Simulation summary

r²SCAN+rVV10 run on Cs3CoO3F (P21/m) finished: formation energy = -1.8 eV atom⁻¹
r2SCAN run on Ni3Sb (Pmmn) finished: crystal density = 9.87 g/cm³, signed distance to the hull of all other phases (positive above) = 27 meV atom⁻¹, crystal binding energy relative to isolated atoms = 4.23 eV atom⁻¹, D(E_F) = 0.70 per eV per atom
r²SCAN+U run on La2MnVO6 (lanthanum manganese vanadium oxide) (C2/m) finished: calculated minimum direct band gap = 0.86 eV
r²SCAN+rVV10 run on Ti2ClF5 (Amm2) finished: V/N = 17 Å^3/atom
r2SCAN run on antiperovskite CInTi3 (Pm-3m) finished: net magnetization = 0.0 Bohr magnetons per atom
r²SCAN+rVV10 run on Li2CdSnS4 (lithium cadmium tin sulfide) (Pmn21) finished: crystal density = 3.45 g/cm³, signed distance to the hull of all other phases (positive above) = -12 meV atom⁻¹, crystal binding energy relative to isolated atoms = 3.55 eV atom⁻¹
r²SCAN+U run on Ag3CoCl8 (silver cobalt chloride) (P-3) finished: V/N = 24 Å^3/atom
AFQMC on cohesion (against r²SCAN) run on KTlO2 (potassium thallium oxide) (R-3m) finished: AFQMC correction to the cohesive energy = 0.05 eV atom⁻¹
r2SCAN run on Ni2NbIn (Fm-3m) finished: formation energy = -0.2 eV atom⁻¹
r2SCAN run on YB6 (Pm-3m), (100) surface (remark: perhaps lowered by a distortion) finished: surface energy per unit area = 2.1 J/m²
a learned potential, at 300 K with vibrations, on a structure that the potential relaxed and DFT didn't run on AgP2 (P21/c) finished: mean atomic volume at room temperature from a machine-learned force field with lattice vibrations = 18.70 Å^3/atom [measured: volume = 18.76 Å³/atom (diffraction)]
r2SCAN run on Li5LuNd4S8Se2 (P-1), (1-21) facet finished: surface energy per unit area = 0.5 J/m²